Calculated properties

| compound | space group | system | theory | remark | result | experimental value |
|---|---|---|---|---|---|---|
| L12 Pt₃Zn | - | - | RPBE | - | DOS near E_F (about ±0.2 eV) 0.915 states/eV per atom | - |
| tetragonal TiNbCN | P4/mmm | - | LDA (VWN) | - | DOS near E_F (about ±0.2 eV) 0.388 states/eV per atom; mean Fermi velocity ⟨v_F⟩ 7.075 10⁵ m/s | - |
| W2Ta3 | Fmmm | on the lattice of W2Mo3 | PBEsol | - | DOS near E_F (about ±0.2 eV) 0.711 states/eV per atom | - |
| rock-salt europium(II) oxide | - | +1% strain along [111], no Poisson relaxation | PBE | doubtful | DOS near E_F (about ±0.2 eV) 0.718 states/eV per atom; near-E_F spin polarization 83.92 % | - |
| WMoIrCoCu4 | Amm2 | - | rev-vdW-DF2 | - | DOS near E_F (about ±0.2 eV) 0.968 states/eV per atom | - |
| orthorhombic HfZrTi₂Si₄ | Pmmm | P = 3 GPa | LDA | - | DOS near E_F (about ±0.2 eV) 0.509 states/eV per atom | - |
| monoclinic Co₂PdNi | P2₁/m | - | WC | - | DOS near E_F (about ±0.2 eV) 1.103 states/eV per atom; near-E_F spin polarization -71.97 %; max. atomic spin moment m_s 1.806 μB | - |
| orthorhombic Au₂GaSb | Pmn2₁ | - | PBEsol | - | DOS near E_F (about ±0.2 eV) 0.384 states/eV per atom | - |
| cubic BaSrFeBiO₆ | F4̄3m | - | vdW-DF-cx | not the ground state; doubtful | DOS near E_F (about ±0.2 eV) 0.161 states/eV per atom; near-E_F spin polarization -80.83 % | - |
| tetragonal La₃Si₂ | P4/mbm | P = 4 GPa | optB86b-vdW | - | DOS near E_F (about ±0.2 eV) 1.079 states/eV per atom | - |
| RuCoNi2 | R3m | - | LDA | - | DOS near E_F (about ±0.2 eV) 1.410 states/eV per atom; near-E_F spin polarization -23.30 %; max. atomic spin moment m_s 1.552 μB | - |
| VPtS4 | P2/m | on the lattice of TaPtS4 | LDA | - | DOS near E_F (about ±0.2 eV) 0.451 states/eV per atom; near-E_F spin polarization 82.15 %; max. atomic spin moment m_s 1.012 μB | - |
| trigonal CaAgGaSb₂ | P3m1 | (101̄0)-plane biaxial strain: -1% | PBEsol | - | DOS near E_F (about ±0.2 eV) 0.283 states/eV per atom; ΔE vs. the undeformed cell 0.547 meV/atom; average of the two in-plane principal stresses (tension taken as positive) -0.356 GPa | - |
| hexagonal manganese bismuth | P6₃/mmc | P = 3 GPa | revTPSS | - | DOS near E_F (about ±0.2 eV) 0.437 states/eV per atom; mean Fermi velocity ⟨v_F⟩ 6.157 10⁵ m/s; near-E_F spin polarization 9.68 %; max. atomic spin moment m_s 3.408 μB | MnBi (P63/mmc) at ambient pressure: ordered moment = 3.9 μB (single crystal, for Mn, 5 K, single-crystal neutron diffraction) |
| trigonal Ru₂Co | P3̄m1 | - | LAK | - | DOS near E_F (about ±0.2 eV) 0.930 states/eV per atom; mean Fermi velocity ⟨v_F⟩ 4.754 10⁵ m/s; near-E_F spin polarization -10.51 %; max. atomic spin moment m_s 2.102 μB | - |
| Cr3Si-type Zr₃Hg | - | - | PBEsol | - | DOS near E_F (about ±0.2 eV) 0.702 states/eV per atom | - |
| rhombohedral Hg₄SnSe₄Te | R3m | - | LDA | doubtful | DOS near E_F (about ±0.2 eV) 0.334 states/eV per atom | - |
| CdFeOS | R3m | -1.5% uniaxial strain along [0001], other dimensions held | optB88-vdW | doubtful: the average over energy may be far from the value at the Fermi level itself, and can even change the other way | DOS near E_F (about ±0.2 eV) 0.692 states/eV per atom | - |
| orthorhombic Ag₂CuSn | Pmm2 | - | vdW-DF-cx | - | DOS near E_F (about ±0.2 eV) 0.272 states/eV per atom | - |
| trigonal PdNi₂ | P3̄m1 | - | PBE | - | DOS near E_F (about ±0.2 eV) 1.542 states/eV per atom; mean Fermi velocity ⟨v_F⟩ 2.704 10⁵ m/s; near-E_F spin polarization -76.51 %; max. atomic spin moment m_s 0.767 μB | - |
| TiLi2Al | Fm-3m | - | BLYP | - | DOS near E_F (about ±0.2 eV) 0.642 states/eV per atom; mean Fermi velocity ⟨v_F⟩ 3.071 10⁵ m/s | - |
| hexagonal Au₂AgPd | P6̄m2 | at the lattice parameters of Au₂AgIn | LDA | - | DOS near E_F (about ±0.2 eV) 0.428 states/eV per atom; mean Fermi velocity ⟨v_F⟩ 7.508 10⁵ m/s | - |
| orthorhombic molybdenum monocarbide | Cmcm | - | optB88-vdW | - | DOS near E_F (about ±0.2 eV) 0.506 states/eV per atom; mean Fermi velocity ⟨v_F⟩ 5.814 10⁵ m/s | - |
| ZrTiN2 | P4/mmm | -0.8% biaxial strain in the (001) plane | LAK | - | DOS near E_F (about ±0.2 eV) 0.420 states/eV per atom; mean Fermi velocity ⟨v_F⟩ 7.264 10⁵ m/s; ΔE vs. the undeformed cell 3.080 meV/atom; average of the two in-plane principal stresses (tension taken as positive) -5.321 GPa | - |
| tetragonal Mo₄O₅ | I4/m | - | revPBE | doubtful: the cell's symmetry or starting geometry may have kept it from a lower structure | DOS near E_F (about ±0.2 eV) 0.672 states/eV per atom | - |
| A15 Ti3Ir | Pm-3n | -1.6% uniaxial strain along [111] | PBE | - | DOS near E_F (about ±0.2 eV) 1.327 states/eV per atom; ΔE vs. the undeformed cell -0.688 meV/atom; applied uniaxial stress (σ > 0 for tension) -0.042 GPa | - |
| MnS | P63/mmc | -3.6% uniaxial strain along [0001] | PBEsol | doubtful | DOS near E_F (about ±0.2 eV) 0.152 states/eV per atom | - |
| orthorhombic FeCo | Imma | - | PBEsol | - | DOS near E_F (about ±0.2 eV) 0.697 states/eV per atom; mean Fermi velocity ⟨v_F⟩ 3.661 10⁵ m/s; near-E_F spin polarization -56.91 %; max. atomic spin moment m_s 2.701 μB | FeCo (Pm-3m): ordered moment = 2.9 μB (for Fe, ordered alloy, neutron diffraction and magnetometer) |
| PbO-type iron(II) telluride | - | - | LDA | - | DOS near E_F (about ±0.2 eV) 0.629 states/eV per atom; mean Fermi velocity ⟨v_F⟩ 3.352 10⁵ m/s; near-E_F spin polarization 30.79 %; max. atomic spin moment m_s 2.331 μB | ordered moment = 2 μB (for Fe, approximate, slightly off-stoichiometric) |
| trigonal CuZn₃O₄ | P3m1 | - | PBE | - | DOS near E_F (about ±0.2 eV) 0.422 states/eV per atom; near-E_F spin polarization -38.05 %; max. atomic spin moment m_s 0.250 μB | - |
| orthorhombic PtAgCuAl | Pmmm | - | SCAN | - | DOS near E_F (about ±0.2 eV) 0.339 states/eV per atom; mean Fermi velocity ⟨v_F⟩ 7.555 10⁵ m/s | - |
| rhombohedral Ta₃NbC₄ | R3̄m | +3% (0001) biaxial strain, out-of-plane dimension fixed | PBE | - | DOS near E_F (about ±0.2 eV) 0.357 states/eV per atom | - |